Simulation summary

crystal  space group  system  method  remark  result  lab value
ordered In$_{0.5}$Ga$_{0.5}$Cl$_{3}$  C2, no. 5  fixed InAlCl$_{6}$ cell  r2SCAN+D3(BJ)  -  B$_{0}$ 21 GPa  -
BaF$_{2}$  P4/nmm, no. 129  -  HSE06 hybrid DFT  -  unit cell dimension a 4.048 angstrom; c 6.736 angstrom; D$_{calc}$ 5.276 g/cc; average nearest-neighbor distance 2.608 angstrom; minimum distance from Ba to its nearest neighbors 2.596 angstrom; distance from barium to the furthest atom in its first coordination sphere 2.987 angstrom  BaF2 (Fm-3m): density = 4.89 g/cm³ (printed as specific gravity)
CoPt6Pd5  Cmmm  -  DFT (PBEsol)  -  D$_{calc}$ 16.84 g/cc; average nearest-neighbor distance 2.697 angstrom; unit cell dimension a 3.850 angstrom; cell parameter along the b axis 11.61 angstrom; c 7.774 angstrom; mean distance d$_{avg}$ of the 12 nearest atoms from the Pd site 2.743 angstrom  -
rosiaite (PbSb$_{2}$O$_{6}$)  -  +0.75% [1-100] uniaxial strain  DFT-LDA  -  volume per atom 14.6 A^3/atom  unstrained PbSb2O6 (P-31m): volume = 14.49 Å³/atom (diffraction)
hexagonal MoTe$_{2}$  -  -0.75% isotropic strain within the (11-20) plane  rVV10  -  harmonic mean of the directional hole effective masses 1.402 m_0; E$_{strained}$ − E$_{unstrained}$ 0.825 meV atom⁻¹; mean in-plane normal stress in the tension-positive convention -0.675 GPa  -
RbKC$_{2}$O$_{2}$  Cmcm, no. 63  -  HSE06 hybrid DFT  -  volume per atom 17.9 A^3/atom  -
WMo2TaO8  P2/m  +2.25% shear strain between [100] and [001]  PBEsol+DMFT  -  calculated bandgap 0.00 eV  -
GaAlBAs3  Cm  -  HSE06 hybrid DFT  -  calculated bandgap 1.37 eV  -
ZrIr2Pd  P4/mmm  -  LAK  -  heat of formation -0.70 eV/atom  -
Pb2Zn2STe3  R3m  -  DFT (PBEsol)  -  heat of formation -0.25 eV/atom  -
Fe$_{4}$Rh  I4/m, no. 87  -  WC  -  volume per atom 12.0 A^3/atom  -
HfTe  P6$_{3}$/mmc, no. 194  -  LDA+SOC  -  electronic DOS in a window of about ±0.2 eV centered on the Fermi energy 0.302 states/eV per atom  -
C$_{2}$H$_{5}$PO$_{2}$  P1, no. 1  external pressure of 4 GPa  PBEsol+D3(BJ)-ATM+SOC  -  volume per atom 7.7 A^3/atom  -
YIrH$_{6}$  R-3m, no. 166  -  r2SCAN meta-GGA  -  harmonic mean of the directional hole effective masses 0.308 m_0  -
C$_{6}$H$_{4}$ClN$_{3}$  P-1, no. 2  -  r2SCAN+D3(BJ)  -  distance from nitrogen to the furthest atom in its first coordination sphere 1.397 angstrom  -
tetragonal TiRh  -  +1% isotropic strain within the (001) plane  r2SCAN-L  -  volume per atom 15.0 A^3/atom  unstrained TiRh (P4/mmm): volume = 14.60 Å³/atom (diffraction)
CeBr$_{3}$  P6$_{3}$/m, no. 176  -  r2SCAN meta-GGA  -  max. atomic spin moment m$_{s}$ 0.987 μB  -
Hf$_{2}$ZrTiN$_{4}$  Pmmm, no. 47  -  HSE06 hybrid DFT  -  electronic DOS in a window of about ±0.2 eV centered on the Fermi energy 0.285 states/eV per atom; Hill shear modulus 174.1 GPa; aggregate Young's modulus Y (VRH) 433.5 GPa; Hill-averaged Poisson ratio 0.245; polycrystalline P-wave velocity 7.074 km s⁻¹; transverse wave speed c$_{T}$ in a polycrystalline solid 4.113 km s⁻¹  -
In$_{2}$Ge$_{2}$O$_{7}$  C2/m, no. 12  external pressure of 9 GPa  GLLB-SC  -  calculated minimum vertical band gap 4.839 eV  In2Ge2O7 (C2/m) at ambient pressure: band gap = 4.43 eV
La$_{4}$Al$_{2}$O  I4/mmm, no. 139  -  MACE-MPA-0 (machine-learned potential)  -  volume per atom 28.1 A^3/atom  -
C$_{8}$H$_{6}$N$_{2}$O$_{2}$Te$_{4}$  P-1, no. 2  external pressure of 1.5 GPa  r2SCAN+D3(BJ)+SOC  -  electronic DOS in a window of about ±0.4 eV centered on the Fermi energy 0.070 states/eV per atom  -
Ge$_{3}$Bi$_{2}$Se$_{3}$Te$_{3}$  R3m, no. 160  -  PET-OMat-S (machine-learned potential)  doubtful: it includes the strain energy of another functional's geometry  heat of formation -0.16 eV/atom  -
C$_{6}$H$_{4}$F$_{8}$N$_{2}$O$_{6}$  P-1, no. 2  -0.5% [100] uniaxial strain  r2SCAN+D3(BJ)  -  calculated bandgap 4.88 eV  -
ordered BaIn$_{2.5}$Al$_{1.5}$  P-4m2, no. 115  external pressure of 0.5 GPa  r2SCAN meta-GGA  -  change in cell volume -1.129 %  -